Simulation summary

According to MACE-MPA-0 (machine-learned potential), TaNbO5 (Pm) (+3% [001] uniaxial strain) has a volume per atom of 14.4 Å³ per atom.
According to rigid-ion Morse (force field), SnTiO4 (Pmn21) has a volume per atom of 11.2 Å³ per atom.
At the r²SCAN level, cubic BaTiO3 (Pm-3m) (+0.5% [110] uniaxial strain) shows a volume per atom of 12.8 Å³ per atom. Experiment gives unstrained BaTiO3 (Pm-3m) a volume of 12.86 Å³/atom (diffraction).
At the r2SCAN+D3(BJ)-ATM level, TiMoS4 (P-6m2) (at 0.5 gigapascals) shows a volume per atom of 18.5 Å³ per atom.
According to LDA, Hg5Se2Te3 (R-3m) has a volume per atom of 24.8 Å³ per atom.
At the GGA-PBEsol level, GaAlB3N5 (R3m) ((11-20) biaxial strain, ε = +0.75%) shows a volume per atom of 7.9 Å³ per atom.
At the PET-OMat-S (machine-learned potential) level, Cs2MnS2 (Ibam) shows a volume per atom of 34.0 Å³ per atom. Measurements on Cs2MnS2 (Ibam) find a volume of 33.54 Å³/atom (diffraction).
At the optB88-vdW level, hexagonal VB2 shows a volume per atom of 7.9 Å³ per atom. As measured, VB2 (P6/mmm) has a volume of 7.93 Å³/atom (295 K, diffraction).
At the GGA-PBE level, AlSbP2I2 (P2/m) shows a volume per atom of 28.1 Å³ per atom.
At the PET-MAD-S 1.6 (machine-learned potential) level, Ti4Si3Ge (P2/m) (-0.75% [100] uniaxial strain) (remark: doubtful) shows a volume per atom of 14.8 Å³ per atom.
According to SevenNet-l3i5 (machine-learned potential), bcc Sn (Im-3m) has a volume per atom of 27.9 Å³ per atom. In the lab, Sn (I41/amd) shows a volume of 27.06 Å³/atom (298 K, diffraction).
According to GGA-PBEsol, Ge2STe (Pmmn) has a volume per atom of 22.6 Å³ per atom.